Simulation summary

Within GW (G₀W₀@PBE), HfAsI (space group P3m1) (+2% equibiaxial strain in (0001)) (remark: doubtful: the step to a band edge, which was taken from another method's bands, may not hold here) is found to have a calculated bandgap of 1.79 eV.
rock-salt GeSe (+1.5% equibiaxial strain in (001)) was studied in DFT-PBEsol, where its V/N equals 22.1 Å³/atom. Measurements on unstrained GeSe (Pnma) find a volume of 22.57 Å³/atom (diffraction).
Within rigid-ion Morse (force field), TiZrO4 (space group P21212) is found to have a V/N of 11.5 Å³/atom.
HfZrO4 (space group P-4m2) (-0.75% biaxial strain in the (001) plane) was studied in PET-MAD-S 1.6 (machine-learned potential), where its ΔE vs. the undeformed cell equals 2.336 meV atom⁻¹ and its average in-plane stress (σ_xx + σ_yy)/2 (tensile > 0) equals -4.500 GPa.
PdCo3 (space group Imm2) was studied in MEAM (force field), where its lowest optical phonon frequency at Γ (imaginary shown as negative) equals 140.5 cm^-1.
TlPb (space group R-3m) was studied in SCAN, where its calculated bandgap equals 0.00 eV.
ZrN (space group P63/mmc) (uniaxial [0001] strain of -0.5%) was studied in DFT-PBEsol, where its V/N equals 11.7 Å³/atom. In the lab, unstrained ZrN (Fm-3m) shows a volume of 11.99 Å³/atom (diffraction).
Within PET-OMat-S (machine-learned potential), HfSiC2 (space group P3m1) is found to have a formation energy per atom of -0.10 eV/atom.